Relaxed structures from a DFT study of Ir on As's site in As2Se3 (C2/m)

They can include metastable forms and reference structures, such as a clean host or a free molecule. Learned potentials proposed many of the starting structures, and made any amorphous part.

A periodic cell (As19IrSe30), relaxed in r2SCAN+rVV10 with forces of up to 0.16 eV/Å left:
50
Lattice="-0.8078 0 9.4708 6.8407 -9.333 0.0162 6.8407 9.333 0.0162" pbc="T T T"
Se 5.028 -5.521 0.271
Se 5.014 -1.824 0.278
Se 11.859 0.002 0.303
Se 5.015 1.834 0.275
Se 5.029 5.53 0.269
As 9.455 -3.747 1.327
As 9.525 0.004 1.298
As 9.453 3.755 1.325
As 2.671 -1.818 1.428
As 2.669 1.826 1.427
Se 7.087 0.003 2.65
Se 7.119 -3.773 2.675
Se 7.115 3.781 2.673
Se 7.284 -7.637 3.073
Se 3.499 0.001 3.148
Se 7.281 7.644 3.075
Se 3.488 -3.754 3.173
Se 10.26 -1.843 3.189
Se 10.256 1.85 3.188
Se 3.492 3.759 3.173
As 8.027 -1.865 4.043
As 8.022 1.871 4.04
As 8.128 -5.569 4.185
As 8.123 5.576 4.184
Ir 1.559 0.003 4.523
As 4.88 -1.839 5.32
As 4.876 1.847 5.32
As 4.792 -5.594 5.382
As 11.623 0.003 5.388
As 4.786 5.601 5.38
Se 2.498 -1.778 6.02
Se 2.497 1.784 6.023
Se 9.399 -3.686 6.272
Se 9.402 0.005 6.328
Se 9.405 3.693 6.275
Se 5.801 -7.481 6.719
Se 5.731 -3.668 6.712
Se 5.805 0.003 6.716
Se 5.728 3.675 6.711
Se 5.798 7.488 6.717
As 10.157 -1.846 8.155
As 3.296 0.001 8.231
As 10.159 1.851 8.156
As 3.284 -3.758 8.265
As 3.287 3.759 8.269
Se 7.839 -1.867 9.142
Se 7.841 1.872 9.14
Se 7.798 -5.561 9.23
Se 0.985 0.002 9.234
Se 7.797 5.564 9.223

A periodic cell (As19IrSe30, charge +2, atomic moments summing to 1.4 μB), relaxed in r2SCAN+rVV10 with forces of up to 0.14 eV/Å left:
50
Lattice="-0.8078 0 9.4708 6.8407 -9.333 0.0162 6.8407 9.333 0.0162" pbc="T T T"
Se 5.043 -5.532 0.283
Se 4.957 -1.816 0.268
Se 11.876 0.005 0.294
Se 4.962 1.823 0.267
Se 5.049 5.541 0.28
As 2.651 -1.858 1.328
As 9.524 0.004 1.317
As 2.655 1.866 1.326
As 9.484 -3.721 1.359
As 9.476 3.727 1.357
Se 7.096 0 2.637
Se 7.118 -3.767 2.662
Se 7.109 3.773 2.661
Se 7.28 -7.65 3.061
Se 3.464 -3.712 3.135
Se 3.466 0.001 3.064
Se 3.47 3.716 3.138
Se 7.276 7.656 3.063
Se 10.253 -1.869 3.23
Se 10.245 1.877 3.226
As 8.006 -1.863 4.045
As 7.999 1.869 4.041
As 8.12 -5.562 4.15
As 8.115 5.567 4.15
Ir 1.588 0.003 4.463
As 4.813 -5.602 5.397
As 4.899 -1.828 5.375
As 11.622 0.005 5.404
As 4.897 1.832 5.375
As 4.809 5.612 5.393
Se 2.5 -1.763 6.016
Se 2.5 1.767 6.018
Se 9.419 -3.713 6.294
Se 9.418 3.72 6.291
Se 9.408 0.005 6.356
Se 5.796 -7.463 6.742
Se 5.796 7.475 6.737
Se 5.739 -3.657 6.757
Se 5.789 0 6.801
Se 5.737 3.662 6.754
As 3.298 -3.827 8.224
As 10.181 -1.827 8.174
As 3.276 0.003 8.177
As 10.181 1.835 8.175
As 3.306 3.831 8.223
Se 7.797 -5.549 9.242
Se 7.851 -1.856 9.19
Se 0.965 0.005 9.175
Se 7.849 1.856 9.189
Se 7.794 5.554 9.235

A periodic cell (As19IrSe30, charge +4), relaxed in r2SCAN+rVV10 with forces of up to 0.31 eV/Å left:
50
Lattice="-0.8078 0 9.4708 6.8407 -9.333 0.0162 6.8407 9.333 0.0162" pbc="T T T"
Se 5.036 -5.539 0.282
Se 4.929 -1.824 0.255
Se 11.878 0.002 0.311
Se 4.933 1.828 0.254
Se 5.041 5.541 0.278
As 2.636 -1.883 1.282
As 2.639 1.885 1.285
As 9.48 -3.704 1.374
As 9.509 -0.001 1.351
As 9.476 3.701 1.37
Se 7.095 -0.002 2.628
Se 7.122 -3.775 2.661
Se 7.115 3.775 2.658
Se 7.325 -7.672 3.036
Se 3.486 -0.002 2.972
Se 7.319 7.671 3.039
Se 3.447 -3.682 3.092
Se 3.453 3.68 3.099
Se 10.233 -1.88 3.231
Se 10.226 1.885 3.227
As 7.972 1.87 4.049
As 8.121 -5.567 4.144
As 7.979 -1.87 4.053
As 8.117 5.566 4.142
Ir 1.677 -0.001 4.417
As 4.865 -5.587 5.419
As 4.912 -1.839 5.42
As 11.668 0.002 5.441
As 4.91 1.835 5.42
As 4.861 5.59 5.417
Se 2.497 -1.743 6.002
Se 2.497 1.742 6.002
Se 9.454 -3.731 6.282
Se 9.454 3.732 6.279
Se 9.434 0.003 6.372
Se 5.804 -7.45 6.789
Se 5.754 -3.659 6.834
Se 5.748 3.655 6.834
Se 5.801 7.454 6.787
Se 5.745 -0.004 6.864
As 3.303 -3.859 8.195
As 10.191 -1.807 8.199
As 3.262 0.001 8.159
As 10.19 1.806 8.2
As 3.31 3.857 8.193
Se 7.846 -1.858 9.225
Se 0.935 0.005 9.159
Se 7.846 1.851 9.222
Se 7.782 -5.566 9.264
Se 7.782 5.565 9.253

A periodic cell (As19IrSe30, charge -2), relaxed in r2SCAN+rVV10 with forces of up to 0.11 eV/Å left:
50
Lattice="-0.8078 0 9.4708 6.8407 -9.333 0.0162 6.8407 9.333 0.0162" pbc="T T T"
Se 4.999 -5.476 0.344
Se 4.955 -1.83 0.254
Se 11.813 0.002 0.302
Se 4.954 1.833 0.252
Se 4.999 5.479 0.346
As 9.501 -3.659 1.33
As 9.491 0.002 1.292
As 9.498 3.664 1.331
As 2.642 -1.794 1.478
As 2.64 1.796 1.482
Se 7.074 -3.724 2.735
Se 7.039 0.001 2.687
Se 7.072 3.729 2.73
Se 7.227 -7.576 3.01
Se 7.229 7.58 3.014
Se 3.535 0.001 3.083
Se 3.457 -3.76 3.243
Se 10.272 -1.804 3.176
Se 10.268 1.808 3.179
Se 3.457 3.762 3.245
As 8.036 -1.849 4.058
As 8.03 1.854 4.055
As 8.083 -5.537 4.189
As 8.083 5.54 4.188
Ir 1.417 0.005 4.55
As 4.705 -1.876 5.297
As 4.7 1.881 5.295
As 4.834 -5.652 5.428
As 12.822 0.002 5.38
As 4.83 5.654 5.425
Se 2.35 -1.766 6.07
Se 2.351 1.769 6.075
Se 9.409 -3.627 6.222
Se 9.413 3.632 6.225
Se 9.463 0.002 6.38
Se 5.698 -3.661 6.673
Se 5.618 0.002 6.686
Se 5.696 3.665 6.669
Se 5.897 -7.369 6.944
Se 5.897 7.372 6.941
As 10.106 -1.706 8.008
As 10.107 1.711 8.011
As 3.224 0 8.217
As 3.223 -3.775 8.319
As 3.223 3.774 8.324
Se 7.772 -5.515 9.249
Se 7.812 -1.875 9.164
Se 7.811 1.877 9.163
Se 7.771 5.515 9.246
Se 0.902 0 9.294

A periodic cell (As19IrSe30, charge -4), relaxed in r2SCAN+rVV10 with forces of up to 0.18 eV/Å left:
50
Lattice="-0.8078 0 9.4708 6.8407 -9.333 0.0162 6.8407 9.333 0.0162" pbc="T T T"
Se 5.055 -1.795 0.086
Se 5.062 1.804 0.088
Se 5.066 -5.426 0.279
Se 11.852 -0.005 0.268
Se 5.072 5.425 0.286
As 2.495 -1.936 1.3
As 2.488 1.95 1.332
As 9.516 -3.707 1.376
As 9.521 0.022 1.355
As 9.504 3.714 1.374
Se 7.085 0 2.717
Se 7.134 -3.702 2.785
Se 7.121 3.706 2.781
Se 7.207 -7.501 3.025
Se 7.22 7.512 3.022
Se 3.55 -3.79 3.242
Se 10.309 -1.809 3.169
Se 10.298 1.814 3.165
Se 3.553 3.774 3.236
Se 3.658 0.011 3.38
As 8.058 -1.881 4.101
As 8.028 1.883 4.1
As 8.191 5.588 4.335
As 8.162 -5.587 4.362
Ir 1.321 0.008 4.495
As 4.648 -1.717 4.926
As 4.645 1.792 4.922
As 4.99 -5.66 5.411
As 12.738 -0.004 5.36
As 4.909 5.656 5.397
Se 2.333 -1.769 5.948
Se 2.308 1.784 5.962
Se 9.391 -3.655 6.239
Se 9.416 3.644 6.253
Se 5.565 0.019 6.503
Se 9.322 0.001 6.476
Se 5.754 -3.804 6.723
Se 5.72 3.791 6.693
Se 5.898 -7.417 6.915
Se 5.902 7.399 6.888
As 10.108 -1.724 8.037
As 10.11 1.747 8.013
As 3.513 -3.806 8.133
As 3.392 0.009 8.136
As 3.506 3.788 8.159
Se 7.818 -1.935 9.219
Se 7.806 1.931 9.224
Se 7.744 -5.655 9.366
Se 0.836 -0.001 9.354
Se 7.74 5.651 9.353

A periodic cell (As19IrSe30, charge -1, atomic moments summing to 0.7 μB), relaxed in r2SCAN+rVV10 with forces of up to 0.14 eV/Å left:
50
Lattice="-0.8078 0 9.4708 6.8407 -9.333 0.0162 6.8407 9.333 0.0162" pbc="T T T"
Se 4.929 1.821 0.249
Se 5 -5.478 0.341
Se 4.937 -1.822 0.251
Se 11.809 0.001 0.289
Se 4.997 5.48 0.339
As 9.508 -3.648 1.344
As 9.497 0.005 1.296
As 9.506 3.656 1.339
As 2.631 -1.81 1.469
As 2.628 1.808 1.464
Se 7.072 -3.72 2.737
Se 7.04 -0.001 2.712
Se 7.065 3.724 2.727
Se 7.23 -7.585 3.02
Se 7.223 7.586 3.01
Se 3.545 0.004 3.068
Se 3.445 -3.737 3.222
Se 10.28 -1.82 3.188
Se 10.271 1.823 3.19
Se 3.452 3.736 3.218
As 8.041 -1.854 4.074
As 8.029 1.857 4.067
As 8.084 -5.533 4.168
As 8.071 5.537 4.164
Ir 1.458 -0.003 4.555
As 4.736 -1.858 5.32
As 4.727 1.871 5.321
As 4.831 -5.646 5.415
As 12.819 0.005 5.354
As 4.832 5.65 5.419
Se 2.359 -1.75 6.068
Se 2.353 1.747 6.071
Se 9.411 -3.647 6.224
Se 9.414 3.651 6.226
Se 9.462 0.002 6.366
Se 5.704 -3.653 6.686
Se 5.605 0.002 6.738
Se 5.703 3.659 6.691
Se 5.89 -7.368 6.924
Se 5.891 7.377 6.923
As 10.104 -1.702 8.002
As 10.106 1.71 8.001
As 3.187 -0.003 8.216
As 3.229 -3.792 8.314
As 3.224 3.795 8.31
Se 7.82 -1.87 9.18
Se 7.818 1.873 9.178
Se 7.772 -5.522 9.268
Se 0.885 0.001 9.276
Se 7.774 5.523 9.262

A periodic cell (As19IrSe30, charge +1, atomic moments summing to 0.7 μB), relaxed in r2SCAN+rVV10 with forces of up to 0.16 eV/Å left:
50
Lattice="-0.8078 0 9.4708 6.8407 -9.333 0.0162 6.8407 9.333 0.0162" pbc="T T T"
Se 5.038 -5.533 0.274
Se 5.008 -1.827 0.263
Se 11.866 0.007 0.308
Se 4.982 1.814 0.286
Se 5.043 5.534 0.289
As 9.526 0.012 1.314
As 9.467 3.749 1.34
As 9.472 -3.726 1.351
As 2.662 -1.842 1.397
As 2.672 1.833 1.389
Se 7.09 0.002 2.645
Se 7.119 -3.764 2.682
Se 7.113 3.779 2.663
Se 7.305 -7.642 3.089
Se 3.502 0.025 3.124
Se 7.264 7.65 3.067
Se 3.483 -3.733 3.173
Se 10.257 -1.861 3.206
Se 10.247 1.854 3.207
Se 3.491 3.746 3.156
As 8.017 -1.856 4.05
As 8.008 1.875 4.041
As 8.147 -5.553 4.179
As 8.112 5.578 4.166
Ir 1.579 0.01 4.503
As 4.898 1.849 5.34
As 4.806 -5.598 5.38
As 4.879 -1.828 5.36
As 11.629 -0.001 5.405
As 4.803 5.609 5.402
Se 2.491 -1.766 6.029
Se 2.514 1.781 6.021
Se 9.41 -3.703 6.3
Se 9.409 -0.009 6.347
Se 9.424 3.702 6.276
Se 5.802 -7.476 6.73
Se 5.753 -3.662 6.721
Se 5.802 7.48 6.745
Se 5.797 -0.003 6.762
Se 5.723 3.672 6.751
As 10.168 -1.828 8.176
As 3.297 -0.013 8.21
As 10.169 1.847 8.164
As 3.291 -3.788 8.256
As 3.304 3.798 8.252
Se 7.843 -1.862 9.164
Se 0.99 0.015 9.212
Se 7.851 1.869 9.171
Se 7.801 5.552 9.223
Se 7.797 -5.584 9.27

A periodic cell (As19IrSe30, charge +3, atomic moments summing to 0.7 μB), relaxed in r2SCAN+rVV10 with forces of up to 0.26 eV/Å left:
50
Lattice="-0.8078 0 9.4708 6.8407 -9.333 0.0162 6.8407 9.333 0.0162" pbc="T T T"
Se 5.036 -5.534 0.273
Se 4.936 -1.825 0.262
Se 11.877 0.006 0.294
Se 4.937 1.827 0.26
Se 5.043 5.54 0.271
As 2.638 -1.863 1.317
As 9.525 0.005 1.333
As 2.641 1.867 1.316
As 9.479 -3.715 1.36
As 9.472 3.721 1.358
Se 7.104 0 2.633
Se 7.117 -3.765 2.659
Se 7.108 3.772 2.654
Se 3.507 0.005 3.034
Se 7.3 -7.666 3.057
Se 3.451 -3.677 3.095
Se 3.457 3.685 3.097
Se 7.292 7.673 3.061
Se 10.252 -1.88 3.23
Se 10.243 1.888 3.229
As 8.002 -1.867 4.05
As 7.992 1.874 4.046
As 8.117 -5.566 4.139
As 8.108 5.571 4.136
Ir 1.655 0.006 4.454
As 4.832 -5.586 5.395
As 4.905 -1.833 5.406
As 11.631 0.005 5.397
As 4.905 1.838 5.405
As 4.829 5.596 5.396
Se 2.492 -1.746 6.011
Se 2.495 1.75 6.016
Se 9.431 -3.728 6.286
Se 9.433 3.734 6.281
Se 9.417 0.004 6.351
Se 5.79 -7.451 6.744
Se 5.79 7.461 6.743
Se 5.753 -3.655 6.797
Se 5.743 0 6.84
Se 5.746 3.658 6.802
As 3.304 -3.835 8.208
As 10.181 -1.812 8.178
As 3.24 0 8.179
As 10.183 1.822 8.178
As 3.312 3.841 8.205
Se 0.936 0.01 9.138
Se 7.851 -1.85 9.209
Se 7.852 1.853 9.208
Se 7.791 -5.574 9.27
Se 7.79 5.574 9.258

A periodic cell (As19IrSe30), relaxed in r2SCAN+rVV10:
50
Lattice="-0.8078 0 9.4708 6.8407 -9.333 0.0162 6.8407 9.333 0.0162" pbc="T T T"
Se 4.981 -1.741 0.188
Se 4.981 1.741 0.187
Se 5.033 5.576 0.348
Se 5.032 -5.576 0.35
Se 11.863 0.001 0.36
As 9.552 -3.734 1.304
As 2.718 -1.834 1.313
As 9.561 0.003 1.347
As 2.72 1.835 1.313
As 9.549 3.736 1.306
Se 7.065 -7.469 2.738
Se 7.035 -3.762 2.713
Se 7.03 -0.001 2.718
Se 7.033 3.76 2.711
Se 7.063 7.47 2.737
Se 3.444 -0.002 3.244
Se 3.466 -3.744 3.285
Se 10.248 -1.874 3.253
Se 10.247 1.873 3.251
Se 3.47 3.74 3.291
As 8.041 -5.625 4.105
As 7.989 -1.884 4.064
As 1.19 -0.001 4.077
As 7.987 1.882 4.062
As 8.039 5.623 4.102
As 4.843 -1.956 5.287
As 4.842 1.954 5.283
As 4.808 -5.624 5.398
As 4.803 5.623 5.392
As 11.65 -0.001 5.451
Se 9.424 -3.722 6.337
Se 9.427 3.721 6.337
Se 2.666 -1.766 6.386
Se 9.429 -0.001 6.381
Se 2.665 1.764 6.387
Se 5.823 -3.748 6.725
Se 5.822 3.746 6.719
Se 5.789 -7.476 6.791
Se 5.549 -0.002 6.766
Se 5.788 7.474 6.787
Ir 3.404 -0.001 8.005
As 3.386 -3.743 8.177
As 10.2 -1.87 8.193
As 10.199 1.868 8.192
As 3.387 3.74 8.174
Se 7.894 -5.626 9.175
Se 7.876 -1.879 9.212
Se 1.189 -0.001 9.165
Se 7.874 1.873 9.211
Se 7.892 5.622 9.175

A periodic cell (As19IrSe30, charge +2), relaxed in r2SCAN+rVV10 with forces of up to 0.11 eV/Å left:
50
Lattice="-0.8078 0 9.4708 6.8407 -9.333 0.0162 6.8407 9.333 0.0162" pbc="T T T"
Se 4.987 1.775 0.143
Se 4.988 -1.726 0.185
Se 5.02 5.555 0.291
Se 5 -5.555 0.368
Se 11.857 -0.015 0.366
As 9.535 -3.709 1.308
As 2.717 -1.843 1.325
As 9.53 -0.005 1.331
As 2.731 1.873 1.33
As 9.502 3.719 1.286
Se 6.975 -0.005 2.648
Se 6.988 3.728 2.634
Se 7.078 7.456 2.635
Se 7.094 -7.47 2.669
Se 7.027 -3.755 2.677
Se 10.196 -1.853 3.235
Se 3.409 -0.04 3.187
Se 10.181 1.9 3.178
Se 3.386 -3.767 3.261
Se 3.442 3.73 3.292
As 7.922 -1.865 4.035
As 1.145 -0.016 4.031
As 7.906 1.865 4.003
As 7.965 5.593 4.046
As 8.011 -5.617 4.087
As 4.849 -1.972 5.348
As 4.859 1.964 5.318
As 4.845 5.634 5.412
As 4.845 -5.628 5.456
As 11.713 0.019 5.479
Se 9.449 -3.693 6.299
Se 2.649 -1.778 6.412
Se 9.466 0.047 6.37
Se 2.66 1.738 6.357
Se 9.457 3.736 6.369
Se 5.819 -7.466 6.846
Se 5.799 -3.757 6.81
Se 5.547 -0.022 6.798
Se 5.814 3.749 6.76
Se 5.809 7.49 6.812
Ir 3.382 0.005 8.02
As 3.341 -3.746 8.196
As 10.192 -1.862 8.175
As 10.2 1.854 8.212
As 3.348 3.76 8.154
Se 7.878 -5.626 9.206
Se 7.858 -1.922 9.198
Se 1.194 0.02 9.179
Se 7.858 1.864 9.182
Se 7.847 5.644 9.159

A periodic cell (As19IrSe30, charge +2, atomic moments summing to 1.4 μB), relaxed in r2SCAN+rVV10:
50
Lattice="-0.8078 0 9.4708 6.8407 -9.333 0.0162 6.8407 9.333 0.0162" pbc="T T T"
Se 5.009 -1.76 0.168
Se 5.01 1.764 0.16
Se 5.023 -5.558 0.346
Se 5.03 5.559 0.332
Se 11.845 -0.001 0.364
As 9.541 -3.712 1.315
As 2.744 -1.858 1.34
As 9.536 0.002 1.325
As 2.743 1.86 1.341
As 9.532 3.714 1.313
Se 7.099 -7.474 2.688
Se 7.027 -3.756 2.679
Se 6.977 -0.002 2.685
Se 7.012 3.75 2.667
Se 7.097 7.474 2.682
Se 10.207 -1.858 3.21
Se 10.198 1.866 3.197
Se 3.43 -3.756 3.269
Se 3.447 -0.011 3.258
Se 3.448 3.749 3.289
As 7.943 -1.874 4.036
As 7.93 1.873 4.028
As 8.015 -5.611 4.087
As 1.185 -0.002 4.066
As 8 5.605 4.075
As 4.866 -1.959 5.335
As 4.861 1.957 5.328
As 4.86 -5.621 5.429
As 4.841 5.622 5.413
As 11.702 0.005 5.464
Se 9.447 -3.727 6.329
Se 9.458 3.733 6.334
Se 2.674 -1.771 6.421
Se 9.455 0.007 6.37
Se 2.671 1.759 6.416
Se 5.82 -7.48 6.816
Se 5.822 -3.758 6.781
Se 5.576 -0.007 6.799
Se 5.817 3.759 6.767
Se 5.812 7.483 6.804
Ir 3.41 -0.004 8.035
As 3.36 -3.767 8.192
As 10.194 -1.857 8.181
As 10.194 1.857 8.185
As 3.366 3.764 8.186
Se 7.893 -5.661 9.211
Se 7.871 -1.917 9.188
Se 1.211 0.002 9.193
Se 7.869 1.901 9.181
Se 7.887 5.662 9.198

A periodic cell (As19IrSe30, charge +4), relaxed in r2SCAN+rVV10 with forces of up to 0.12 eV/Å left:
50
Lattice="-0.8078 0 9.4708 6.8407 -9.333 0.0162 6.8407 9.333 0.0162" pbc="T T T"
Se 5.053 -1.789 0.18
Se 5.055 1.795 0.169
Se 11.765 -0.003 0.342
Se 5.012 5.598 0.333
Se 4.995 -5.594 0.354
As 9.442 0.001 1.247
As 9.511 -3.692 1.29
As 9.491 3.692 1.272
As 2.791 -1.888 1.393
As 2.795 1.885 1.411
Se 7.175 -7.48 2.634
Se 6.993 -3.753 2.643
Se 6.965 3.748 2.623
Se 7.164 7.475 2.625
Se 6.896 -0.001 2.661
Se 10.129 -1.815 3.097
Se 10.119 1.839 3.069
Se 3.385 -3.793 3.219
Se 3.446 -0.021 3.345
Se 3.416 3.78 3.261
As 7.876 -1.863 3.996
As 7.86 1.869 3.977
As 7.977 -5.584 4.071
As 1.163 -0.007 4.09
As 7.952 5.575 4.052
As 4.915 -1.949 5.421
As 4.904 1.945 5.405
As 4.937 -5.626 5.472
As 11.749 0.01 5.479
As 4.921 5.633 5.451
Se 9.492 -3.729 6.26
Se 9.459 0.013 6.317
Se 9.499 3.739 6.269
Se 2.706 -1.769 6.465
Se 2.704 1.752 6.456
Se 5.843 3.784 6.836
Se 5.834 -7.502 6.87
Se 5.854 -3.784 6.864
Se 5.617 -0.008 6.863
Se 5.822 7.513 6.859
As 10.154 -1.864 8.143
Ir 3.43 -0.004 8.104
As 10.15 1.861 8.143
As 3.384 -3.769 8.201
As 3.387 3.767 8.2
Se 7.82 -1.981 9.125
Se 7.814 1.952 9.104
Se 1.274 0.006 9.247
Se 7.899 5.764 9.225
Se 7.907 -5.757 9.258

A periodic cell (As19IrSe30, charge -2), relaxed in r2SCAN+rVV10:
50
Lattice="-0.8078 0 9.4708 6.8407 -9.333 0.0162 6.8407 9.333 0.0162" pbc="T T T"
Se 5.005 -1.756 0.074
Se 5.018 1.758 0.12
Se 11.902 0.02 0.285
Se 5.062 5.539 0.305
Se 5.023 -5.675 0.373
As 2.74 1.874 1.21
As 9.546 3.737 1.235
As 2.765 -1.85 1.317
As 9.672 -3.575 1.442
As 9.628 -0.111 1.522
Se 7.213 7.504 2.749
Se 7.155 -7.474 2.833
Se 7.045 -3.784 2.81
Se 7.08 -0.03 2.751
Se 7.059 3.731 2.785
Se 10.485 -1.881 3.04
Se 3.56 -3.759 3.187
Se 3.61 -0.028 3.169
Se 10.279 1.801 3.324
Se 3.557 3.732 3.369
As 1.401 -0.013 4.103
As 8.024 1.908 4.134
As 8.203 5.644 4.121
As 8.111 -5.624 4.196
As 7.554 -1.875 4.305
As 5.14 -1.917 5.148
As 4.836 1.997 5.176
As 4.751 -5.624 5.324
As 11.527 0.006 5.422
As 4.732 5.635 5.381
Se 9.36 3.734 6.229
Se 9.355 -3.722 6.342
Se 2.69 1.746 6.289
Se 9.326 -0.042 6.423
Se 2.419 -1.801 6.542
Se 5.809 3.778 6.642
Se 5.755 -7.483 6.685
Se 5.791 -3.759 6.679
Se 5.558 -0.026 6.735
Se 5.72 7.5 6.771
Ir 3.405 0.008 7.943
As 3.272 -3.606 7.993
As 10.189 -1.819 8.158
As 3.341 3.779 8.185
As 10.179 1.881 8.298
Se 7.882 -5.719 9.115
Se 1.219 0.017 9.164
Se 7.862 1.906 9.19
Se 7.859 5.587 9.222
Se 7.887 -1.907 9.291

A periodic cell (As19IrSe30, charge +1, atomic moments summing to 0.7 μB), relaxed in r2SCAN+rVV10 with forces of up to 0.14 eV/Å left:
50
Lattice="-0.8078 0 9.4708 6.8407 -9.333 0.0162 6.8407 9.333 0.0162" pbc="T T T"
Se 4.988 -1.74 0.191
Se 4.996 1.753 0.169
Se 5.037 5.565 0.325
Se 5.024 -5.564 0.357
Se 11.867 -0.007 0.364
As 9.555 -3.721 1.308
As 2.721 -1.841 1.326
As 9.555 -0.002 1.344
As 2.742 1.855 1.322
As 9.531 3.728 1.302
Se 7.095 -7.467 2.701
Se 7.037 -3.757 2.697
Se 7.012 -0.003 2.689
Se 7.021 3.749 2.684
Se 7.075 7.473 2.702
Se 3.434 -0.013 3.223
Se 10.225 1.887 3.223
Se 3.436 -3.751 3.287
Se 10.231 -1.867 3.256
Se 3.461 3.736 3.289
As 7.959 1.874 4.039
As 8.03 -5.619 4.096
As 7.961 -1.874 4.054
As 1.177 -0.004 4.064
As 8.01 5.612 4.087
As 4.849 -1.969 5.315
As 4.857 1.957 5.311
As 4.82 -5.628 5.418
As 4.825 5.624 5.406
As 11.679 0 5.459
Se 9.439 -3.711 6.327
Se 2.662 -1.769 6.405
Se 9.451 0.018 6.38
Se 2.669 1.753 6.382
Se 9.439 3.726 6.359
Se 5.83 3.746 6.746
Se 5.802 -7.471 6.808
Se 5.815 -3.76 6.76
Se 5.553 -0.016 6.783
Se 5.802 7.481 6.797
Ir 3.398 -0.005 8.018
As 3.369 -3.75 8.19
As 10.206 -1.869 8.187
As 10.208 1.858 8.199
As 3.38 3.75 8.164
Se 7.897 -5.623 9.199
Se 7.878 -1.897 9.209
Se 1.201 0.013 9.173
Se 7.876 1.868 9.207
Se 7.877 5.633 9.172

A periodic cell (As39IrSe60, charge +2), relaxed in r2SCAN+rVV10:
100
Lattice="-13.6814 0 -0.0324 -6.0329 9.333 -9.487 -6.0329 -9.333 -9.487" pbc="T T T"
Se -13.912 0.002 -18.641
As -16.273 -0.003 -17.689
Se -18.718 0.001 -16.274
Se -11.856 -1.845 -16.246
Se -11.856 1.856 -16.222
Se -15.467 -1.866 -15.855
Se -15.47 1.876 -15.851
Se -22.283 -0.001 -15.791
As -10.887 -3.734 -14.903
As -17.704 -1.877 -14.923
As -10.841 0.002 -14.868
As -17.706 1.882 -14.914
As -10.881 3.748 -14.872
As -20.881 -1.948 -13.713
As -20.9 1.928 -13.744
As -14.12 -3.745 -13.604
As -14.121 -0.004 -13.583
As -14.12 3.737 -13.605
Se -16.349 -3.727 -12.678
Se -16.365 0.003 -12.667
Se -16.35 3.738 -12.674
Se -9.455 -5.564 -12.625
Se -9.374 1.773 -12.553
Se -9.484 5.6 -12.636
Se -9.357 -1.787 -12.54
Se -19.93 3.754 -12.3
Se -13.114 -5.607 -12.224
Se -19.935 -3.764 -12.239
Se -13.13 -1.862 -12.206
Se -20.138 -0.006 -12.197
Se -13.132 1.857 -12.207
Se -13.116 5.598 -12.227
Ir -8.656 -0.006 -10.954
As -8.721 -7.472 -10.762
As -15.556 -5.607 -10.82
As -8.734 -3.773 -10.769
As -15.559 -1.871 -10.836
As -15.556 1.875 -10.838
As -8.725 3.772 -10.807
As -15.556 5.606 -10.827
As -8.728 7.465 -10.784
Se -11.072 -3.726 -9.866
Se -10.926 -0.002 -9.867
Se -11.057 3.728 -9.876
Se -11.063 -7.454 -9.834
Se -17.9 -5.605 -9.814
Se -17.921 -1.893 -9.832
Se -17.924 1.89 -9.832
Se -17.9 5.611 -9.818
Se -11.064 7.456 -9.834
Se -7.911 -1.744 -9.33
Se -7.922 1.761 -9.344
Se -14.691 -7.456 -9.191
Se -14.695 -3.72 -9.201
Se -14.699 0.002 -9.204
Se -14.693 3.733 -9.207
Se -7.851 5.567 -9.17
Se -14.687 7.469 -9.198
Se -7.845 -5.556 -9.136
As -17.019 -7.467 -8.213
As -10.212 -5.59 -8.174
As -17.027 -3.707 -8.237
As -10.217 -1.84 -8.221
As -17.027 0.01 -8.238
As -10.215 1.857 -8.239
As -17.029 3.722 -8.242
As -10.205 5.59 -8.187
As -17.017 7.471 -8.219
Se -12.652 -5.578 -6.8
Se -5.841 -3.738 -6.773
Se -12.656 -1.839 -6.812
Se -5.862 0.014 -6.821
Se -12.666 1.87 -6.816
Se -5.838 3.75 -6.8
Se -12.649 5.591 -6.814
Se -9.404 -0.01 -6.401
Se -16.3 1.845 -6.353
Se -16.274 -5.609 -6.268
Se -9.411 -3.743 -6.321
Se -16.304 -1.844 -6.336
Se -9.404 3.739 -6.33
Se -16.278 5.608 -6.287
As -11.645 0.019 -5.465
As -11.644 -3.704 -5.421
As -4.865 -1.841 -5.436
As -4.862 1.869 -5.447
As -11.639 3.722 -5.434
As -14.897 -3.705 -4.148
As -8.074 -1.87 -4.114
As -14.877 0.005 -4.093
As -8.073 1.864 -4.107
As -14.87 3.704 -4.114
Se -10.308 -1.85 -3.184
Se -10.308 1.874 -3.183
Se -3.439 0.03 -3.095
Se -13.897 -1.862 -2.742
Se -7.077 -0.004 -2.729
Se -13.888 1.851 -2.718
As -9.517 -0.003 -1.34
Se -11.858 0.004 -0.328
